yttrium gallium aluminum oxide YGaAl2O6 [#146]
functional: MACE-MPA-0 (machine-learned potential)
Hill shear modulus: 80.66 GPa
modulus of elasticity (Hill average): 209.5 GPa
highest Gamma-point phonon wavenumber of the calculated cell: 699.2 cm⁻¹
alloy formation enthalpy from the R32 parent compounds GaAlO3 and YAlO3: -3.347 meV per atom
Voigt-Reuss-Hill Poisson ratio ν_VRH: 0.298
polycrystalline longitudinal elastic wave velocity vl: 7.520 km s⁻¹

hafnium molybdenum phosphide HfMoP2 [#44]
functional: PET-MAD-S 1.6 (machine-learned potential)
Hill shear modulus: 102.6 GPa
modulus of elasticity (Hill average): 252.3 GPa
Voigt-Reuss-Hill Poisson ratio ν_VRH: 0.230
polycrystalline longitudinal elastic wave velocity vl: 5.787 km s⁻¹
polycrystalline transverse sound velocity: 3.428 km s⁻¹
θD from elastic constants: 448.6 K

GaAlSe3 [Cc]
functional: MACE-MPA-0 (machine-learned potential)
Hill shear modulus: 20.62 GPa
modulus of elasticity (Hill average): 50.94 GPa
Voigt-Reuss-Hill Poisson ratio ν_VRH: 0.235
polycrystalline longitudinal elastic wave velocity vl: 3.731 km s⁻¹
polycrystalline transverse sound velocity: 2.196 km s⁻¹
θD from elastic constants: 244.9 K

As1 Hg1 O6 Sb1 [#149]
functional: SevenNet-l3i5+D3(BJ) (machine-learned potential)
Hill shear modulus: 36.06 GPa
modulus of elasticity (Hill average): 97.94 GPa
highest Gamma-point phonon wavenumber of the calculated cell: 677.8 cm⁻¹
alloy formation enthalpy from the P-31m parent compounds HgAs2O6 and HgSb2O6: 12.93 meV per atom
Voigt-Reuss-Hill Poisson ratio ν_VRH: 0.358

ordered Si0.875Ge0.125 [#215]
functional: GFN1-xTB (tight binding)
Hill shear modulus: 44.73 GPa
modulus of elasticity (Hill average): 113.5 GPa
mixing energy relative to Ge and Si in the Fd-3m structure: -53.65 meV per atom
Voigt-Reuss-Hill Poisson ratio ν_VRH: 0.269
theoretical Vickers hardness (Hv, empirical model): 6.754 GPa
polycrystalline longitudinal elastic wave velocity vl: 7.515 km s⁻¹

Hf2CoCuGe2 [R3m]
functional: PET-OMat-S (machine-learned potential)
Hill shear modulus: 73.35 GPa
modulus of elasticity (Hill average): 185.7 GPa
elastic stiffness c11: 229.9 GPa
elastic stiffness c12: 84.55 GPa
elastic stiffness c13: 82.46 GPa
elastic stiffness c33: 232.0 GPa

La1 O8 Si2 Ta1 [#119]
functional: DFT-PBE
Hill shear modulus: 68.15 GPa
modulus of elasticity (Hill average): 181.3 GPa
elastic stiffness c11: 321.6 GPa
elastic stiffness c12: 47.08 GPa
elastic stiffness c13: 120.0 GPa

hafnium titanium molybdenum nitride Hf5TiMo2N4 [#5]
functional: PET-OMAD-S (machine-learned potential)
Hill shear modulus: 93.49 GPa
modulus of elasticity (Hill average): 240.0 GPa
highest Gamma-point phonon wavenumber of the calculated cell: 645.6 cm⁻¹
alloy formation enthalpy from the Imm2 parent compounds Ti3MoN2 and Hf3MoN2: 13.34 meV per atom
Voigt-Reuss-Hill Poisson ratio ν_VRH: 0.283
polycrystalline longitudinal elastic wave velocity vl: 5.116 km s⁻¹

B1 CdS
functional: MACE-MPA-0 (machine-learned potential)
Hill shear modulus: 30.65 GPa
modulus of elasticity (Hill average): 80.40 GPa
elastic stiffness c11: 113.3 GPa
elastic stiffness c12: 50.07 GPa
elastic stiffness c44: 30.01 GPa
Voigt-Reuss-Hill Poisson ratio ν_VRH: 0.312
measured: CdS (P63mc): Young's modulus 45 GPa; CdS (hexagonal, P63mc): shear modulus 15 GPa (293 K, polycrystal average from single-crystal data), Poisson's ratio 0.38 (polycrystal, 293 K)

ordered WSe1.5Te0.5 [#12]
functional: PET-MAD-S 1.6+D3(BJ) (machine-learned potential)
Hill shear modulus: 22.69 GPa
modulus of elasticity (Hill average): 57.76 GPa
Voigt-Reuss-Hill Poisson ratio ν_VRH: 0.273

calcium vanadium arsenide CaV2As2 [#164]
functional: PET-OMat-S (machine-learned potential)
Hill shear modulus: 30.55 GPa
modulus of elasticity (Hill average): 80.98 GPa
elastic stiffness c11: 115.6 GPa
elastic stiffness c12: 65.39 GPa
elastic stiffness c13: 50.96 GPa
elastic stiffness c33: 129.5 GPa

Bi1 Ge1 Sb1 Te4 [#160]
functional: DFT (LDA)
Hill shear modulus: 28.79 GPa
modulus of elasticity (Hill average): 70.48 GPa
elastic stiffness c11: 90.79 GPa
elastic stiffness c12: 19.92 GPa
elastic stiffness c13: 28.38 GPa

mercury telluride HgTe [#216]
functional: PBEsol+D3(BJ)-ATM
remark: doubtful: the k-mesh, or the interpolation on it, may be too coarse
Hill shear modulus: 12.42 GPa
modulus of elasticity (Hill average): 34.25 GPa
elastic stiffness c11: 55.93 GPa
elastic stiffness c12: 42.91 GPa
elastic stiffness c44: 19.10 GPa
Voigt-Reuss-Hill Poisson ratio ν_VRH: 0.379
measured: shear modulus 14.6 GPa (290 K, Hill average from single-crystal stiffnesses), Young's modulus 39.4 GPa (290 K, Hill average from single-crystal stiffnesses), C11 53.86 GPa (single crystal, 290 K, ultrasonic), C12 41.5 GPa, C44 20.4 GPa (single crystal, 290 K), Poisson's ratio 0.344 (isotropic average of measured elastic constants)

fluorite-type CoSi2 [#225]
functional: GFN1-xTB (tight binding)
Hill shear modulus: 44.24 GPa
modulus of elasticity (Hill average): 122.3 GPa
elastic stiffness c11: 220.4 GPa
elastic stiffness c12: 149.5 GPa
elastic stiffness c44: 51.32 GPa
measured: Young's modulus 160 GPa, C11 225 GPa (single crystal, 298 K, ultrasonic), C12 138 GPa (single crystal, 298 K, ultrasonic), C44 84 GPa (single crystal, 298 K, ultrasonic)

GaB3P4 [P-43m]
functional: MACE-MPA-0 (machine-learned potential)
Hill shear modulus: 62.63 GPa
modulus of elasticity (Hill average): 160.3 GPa
elastic stiffness c11: 174.9 GPa
elastic stiffness c12: 94.71 GPa
elastic stiffness c44: 84.43 GPa
Voigt-Reuss-Hill Poisson ratio ν_VRH: 0.280

Cu2O [Pn-3m]
functional: MACE-MPA-0 (machine-learned potential)
Hill shear modulus: 8.61 GPa
modulus of elasticity (Hill average): 25.20 GPa
elastic stiffness c11: 130.9 GPa
elastic stiffness c12: 107.3 GPa
elastic stiffness c44: 6.95 GPa
Voigt-Reuss-Hill Poisson ratio ν_VRH: 0.464
measured: shear modulus 10.35 GPa (Cu2O type, Hill average from single-crystal elastic constants, ultrasonic pulse), Young's modulus 30.12 GPa, C11 116.5 GPa (pulse-echo), C12 108.6 GPa (cuprite, 293 K), C44 10.9 GPa (cubic), Poisson's ratio 0.455 (Cu2O type, Hill average from single-crystal elastic constants, ultrasonic pulse)

zinc-blende Sn0.5Si0.5
functional: DFT-PBE
Hill shear modulus: 37.34 GPa
modulus of elasticity (Hill average): 91.47 GPa
mixing energy relative to Si and Sn in the Fd-3m structure: 150.5 meV per atom
Voigt-Reuss-Hill Poisson ratio ν_VRH: 0.225
polycrystalline longitudinal elastic wave velocity vl: 4.911 km s⁻¹
polycrystalline transverse sound velocity: 2.926 km s⁻¹

ordered Si0.75Ge0.25 [#115]
functional: GFN1-xTB (tight binding)
Hill shear modulus: 42.81 GPa
modulus of elasticity (Hill average): 109.2 GPa
mixing energy relative to Si and Ge in the Fd-3m structure: -71.55 meV per atom
Voigt-Reuss-Hill Poisson ratio ν_VRH: 0.275
polycrystalline longitudinal elastic wave velocity vl: 6.915 km s⁻¹
polycrystalline transverse sound velocity: 3.850 km s⁻¹

As1 Li2 O6 Sb1 [#146]
functional: SevenNet-l3i5 (machine-learned potential)
Hill shear modulus: 32.03 GPa
modulus of elasticity (Hill average): 84.55 GPa
highest Gamma-point phonon wavenumber of the calculated cell: 659.4 cm⁻¹
alloy formation enthalpy from the R-3 parent compounds LiAsO3 and LiSbO3: 9.572 meV per atom
Voigt-Reuss-Hill Poisson ratio ν_VRH: 0.320

LuNiZnIn intermetallic [#216]
functional: PET-OMat-S (machine-learned potential)
Hill shear modulus: 33.40 GPa
modulus of elasticity (Hill average): 89.16 GPa
elastic stiffness c11: 112.8 GPa
elastic stiffness c12: 78.53 GPa
elastic stiffness c44: 52.07 GPa
Voigt-Reuss-Hill Poisson ratio ν_VRH: 0.335

hafnium zirconium nitride HfZr2N3 [#164]
functional: PET-OMAD-S (machine-learned potential)
Hill shear modulus: 141.6 GPa
modulus of elasticity (Hill average): 357.4 GPa
elastic stiffness c11: 427.4 GPa
elastic stiffness c12: 139.2 GPa
elastic stiffness c13: 185.3 GPa
elastic stiffness c33: 381.2 GPa

ordered AlSb0.75As0.25 [#215]
functional: PET-OMAD-S (machine-learned potential)
Hill shear modulus: 30.52 GPa
modulus of elasticity (Hill average): 77.16 GPa
highest Gamma-point phonon wavenumber of the calculated cell: 349.3 cm⁻¹
alloy formation enthalpy from the F-43m parent compounds AlSb and AlAs: 17.43 meV per atom

indium gallium aluminum oxide InGaAl2O6 [#8]
functional: MACE-MPA-0 (machine-learned potential)
Hill shear modulus: 69.61 GPa
modulus of elasticity (Hill average): 181.2 GPa
Voigt-Reuss-Hill Poisson ratio ν_VRH: 0.301
polycrystalline longitudinal elastic wave velocity vl: 7.053 km s⁻¹
polycrystalline transverse sound velocity: 3.760 km s⁻¹
θD from elastic constants: 557.6 K

scandium aluminum gallium nitride Sc3AlGa2N6 [#12]
functional: MACE-MPA-0 (machine-learned potential)
Hill shear modulus: 108.0 GPa
modulus of elasticity (Hill average): 269.2 GPa
highest Gamma-point phonon wavenumber of the calculated cell: 573.2 cm⁻¹
alloy formation enthalpy from the P4/mmm parent compounds ScAlN2 and ScGaN2: -4.261 meV per atom